First-principles data

Compound	Space group	System	Method	Remark	Volume [Å³/atom]	lab value
HfO₈Sn₃	P4̄m2, tetragonal	pressurized to 2.5 GPa	DFT (r2SCAN)	-	13.6	-
S₂Sb₂Te	R3̄m, rhombohedral	under biaxial strain of +1.5% in the (0001) plane	r2SCAN+D3(BJ)	-	27.1	-
CdIn2SiO6	R3	-	r2SCAN+D4	-	11.4	-
AgCo₂Zr₂	Immm, orthorhombic	under biaxial strain of +0.75% in the (001) plane	DFT (PBEsol)	-	16.1	-
MoNbRhTa	P4mm, tetragonal	-	HSEsol	-	15.8	-
KNa2LaI6	R3	-	DFT (PBEsol)	-	42.1	-
Hg2SSe	I-42d	-	DFT (PBEsol)	doubtful: two programs disagree under PBEsol	27.0	-
rocksalt BaTe	Fm3̄m, cubic	-	rev-vdW-DF2	-	42.8	volume 42.62 Å³/atom (diffraction)
δ-Sb₂Te	-	under biaxial strain of +3% in the (0001) plane	DFT-LDA	-	31.6	-
AgSbTe	C2/m, monoclinic	-	r2SCAN+D4+SOC	-	28.2	-
C₃Hf₄O	Cmmm, orthorhombic	-	hybrid DFT (HSE06)	-	12.3	-
Ag₂GeMgSeTe₃	Cm, monoclinic	-	optB88-vdW	-	31.8	-
Ag₂GeS₄Zn	Pc, monoclinic	-	DFT (PBEsol)	-	20.9	-
V2AlC MAX phase	P63/mmc	-0.5% biaxial strain in the (11-20) plane	MACE-MPA-0 (machine-learned potential)	-	12.0	-
AgFeI₄	I4̄, tetragonal	-	AM05	not the ground state	36.8	-
CuInN₂Ti₄	P6̄m2, hexagonal	-	r2SCAN+D3(BJ)-ATM+SOC	-	13.2	-